Computed values

Experiment gives unstrained WSi2 (I4/mmm) a volume of 13.48 Å³/atom (diffraction). With PET-MAD-S 1.6 (machine-learned potential), we obtain for hexagonal WSi2 (P6222) (-1.6% uniaxial strain along [1-100]) a V/N of 13.1 Å3/atom.
Calculations on Ga3NAs2 (#156) with r2SCAN meta-GGA yield a V/N of 18.8 Å3/atom.
With PET-OMat-S (machine-learned potential), we obtain for BaLuCuS2Se (Cmcm) a V/N of 24.0 Å3/atom.
With r2SCAN meta-GGA, we obtain for Y2CoPd3 (#166) a V/N of 18.0 Å3/atom.
With r2SCAN+rVV10, we obtain for Zr2SnS2Se4 (#156) a V/N of 24.8 Å3/atom.
With DFT (PBEsol), we obtain for ScTiNi2 (#123) a V/N of 14.3 Å3/atom.
Calculations on RbRaF6 (#200) with PET-MAD-S 1.6 (machine-learned potential) yield a V/N of 15.6 Å3/atom.
Calculations on AuTaBr6 (#148) (P = 4 GPa) with DFT (PBEsol) yield a V/N of 24.6 Å3/atom.